Simulation summary

Q: What does LDA give for Sb2SeTe2 (Pm) (remark: doubtful: it includes the strain energy of another functional's geometry)?
A: The ΔE_f is -0.18 eV per atom.

Task: estimate the PBE result for RuCoSi2 (P21) (remark: doubtful: it includes the strain energy of another functional's geometry).
Answer: ΔE_f -0.53 eV per atom

Q: What does PBE+D3(BJ) give for a 2D sheet of LaYO2I2 (Imma) (N = 2 layers)?
A: The E_vac − E_CBM is 2.80 eV.

Task: estimate the rev-vdW-DF2 result for a 2D sheet of Cr2F3Cl3 (R3) (number of layers: 1) (remark: doubtful).
Answer: ionization potential (IP) 6.51 eV

Q: What does PBEsol give for WMoO6 (Pm) (remark: doubtful: it includes the strain energy of another functional's geometry)?
A: The ΔE_f is -2.06 eV per atom.

Task: estimate the r2SCAN result for the In_Sn defect in SnSi3C2Ge2 (P3m1) (1 out of 4).
Answer: substitution energy -0.50 eV

Task: estimate the HSE06@PBE result for Ta4As3P (C2) (remark: doubtful).
Answer: calculated HOMO-LUMO gap 0.334 eV

Q: What does PBE give for GaSb?
A: The ΔE_f is -0.16 eV per atom.
Experimentally, it has a formation enthalpy of -41.8 kJ/mol (298 K).

Task: estimate the r2SCAN result for Cs2Cd2I5Br (I4/mmm) (remark: doubtful: the cell and its end members may not have kept one structure).
Answer: energy of mixing ΔE_mix (reference states: CsCdBr3 and CsCdI3, both in space group Pm-3m) 6.344 meV per atom

Task: estimate the PBEsol result for a neutral In interstitial in In2Al5AsSb6 (P1) (28-atom cell).
Answer: maximum atomic displacement in the host lattice 0.378 angstrom

Q: What does PBE give for the Y2O2Se (11-20) surface (P-3m1) (3.8 Å thick film)?
A: The average nearest-neighbor distance ⟨d_NN⟩ is 2.265 angstrom, the film thickness t from the outermost nuclear positions is 2.378 angstrom and the shortest interatomic contact is 2.099 angstrom.

Task: estimate the PBEsol result for zinc-blende GaBi.
Answer: V/N 31.7 Å3/atom

Task: estimate the HSE06@PBE result for a 2D sheet of Bi4Sb2Te3S6.
Answer: calculated energy band gap 1.16 eV

Task: estimate the PBE result for the Si_P defect in hexagonal Na3P (1 out of 6) (remark: doubtful: it includes the strain energy of another functional's geometry).
Answer: substitution energy 2.28 eV

Q: What does PBE0@PBE give for the N_O defect (site 5 of 5) in matteuccite (NaH3SO5) (5% N substitution)?
A: The calculated HOMO-LUMO gap is 5.342 eV, the M_tot per cell is 1 μB and the highest spin magnetic moment among all atomic sites is 0.330 μB.

Task: estimate the PBE result for Si substituting for P (next to 1 Al and 3 Ga) in GaAl2P3 (P3m1) (8.33% Si).
Answer: cell parameter a 3.890 angstrom, unit cell dimension c 9.632 angstrom, mean dopant-site bond length (CN = 4) 2.430 angstrom and per-atom volume change ΔV/V_0 0.869 %

Task: estimate the r2SCAN result for InGaAlP3 (Imm2).
Answer: hole effective mass (harmonic mean over directions) 0.255 m0

Task: estimate the r2SCAN result for the Sb_P defect in a sheet of P (+0.8% in-plane biaxial strain, 12.5% Sb doping) (remark: doubtful).
Answer: ionization potential (IP) 4.87 eV

Q: What does r2SCAN give for VCoSi (F-43m) (remark: doubtful)?
A: The hole effective mass (harmonic mean over directions) is 0.727 m0.

Q: What does PBE give for the ZnSiBi2 (11-20) surface (R3m) (9.0 Å thick film)?
A: The average nearest-neighbor distance ⟨d_NN⟩ is 2.683 angstrom, the film thickness t from the outermost nuclear positions is 7.921 angstrom and the shortest interatomic contact is 2.606 angstrom.

Task: estimate the PBEsol result for In2GaPAs2 (Cm).
Answer: cell parameter a 13.74 angstrom, unit-cell edge length b 4.151 angstrom and unit cell dimension c 5.879 angstrom

Q: What does r2SCAN give for the Al (110) surface (5.7 Å thick film)?
A: The electron work function is 4.19 eV.
Measurements on it find a work function of 4.28 eV (fcc, (110) face).

Q: What does PBEsol give for a (10-10)-oriented film of Ag (thickness of about 10 Å, with substitution of the outermost Ag by Pd)?
A: The mean density of states in a window of roughly ±0.2 eV centred on E_F is 0.334 states/eV per atom.

Q: What does SevenNet-l3i5 (machine-learned potential) give for NbO2 (I41/a)?
A: The ΔE_f is -2.43 eV per atom.
Experimentally, NbO2 (α, I41/a) has a formation enthalpy of -796.22 kJ/mol (298 K).

Q: What does PBEsol give for the (11-20) surface of hexagonal-diamond Ge (P63/mmc) (4.1 Å film, hydrogen-capped) (remark: doubtful: it includes the strain energy of another functional's geometry)?
A: The surface energy referenced to the bulk and molecular H2 is 0.293 J/m².

Q: What does PBE give for WFe2B3 (Amm2)?
A: The cell parameter a is 8.891 angstrom, the unit-cell edge length b is 3.058 angstrom and the unit cell dimension c is 7.938 angstrom.

Task: estimate the PBEsol result for the V2CSi (11-20) surface (R-3m) (4.3 Å thick film).
Answer: electron work function 3.98 eV

Q: What does PBE give for the Ba_La defect in fergusonite LaNbO4 (1 out of 4)?
A: The cell parameter a is 7.767 angstrom, the unit-cell edge length b is 11.87 angstrom, the unit cell dimension c is 5.486 angstrom, the mean dopant-site bond length (CN = 8) is 2.690 angstrom and the per-atom volume change ΔV/V_0 is 3.756 %.

Q: What does r2SCAN give for BaSr2Ti2SnO9 (P3m1)?
A: The V/N is 12.7 Å3/atom.

Task: estimate the LDA result for the Ga2PSb (11-20) surface (R3m) (6.1 Å thick film) (remark: doubtful).
Answer: mean density of states in a window of roughly ±0.2 eV centred on E_F 0.118 states/eV per atom

Q: What does HSE06@PBE give for a neutral Al-on-Y antisite in YAlO3 (Imma) (40-atom cell)?
A: The calculated largest energy gap near the Fermi level is 6.232 eV and the calculated HOMO-LUMO gap is 6.232 eV.

Q: What does PBEsol give for the TiAg3 (111) surface (Pm-3m) (7.1 Å thick film)?
A: The average nearest-neighbor distance ⟨d_NN⟩ is 2.846 angstrom, the film thickness t from the outermost nuclear positions is 4.665 angstrom and the shortest interatomic contact is 2.840 angstrom.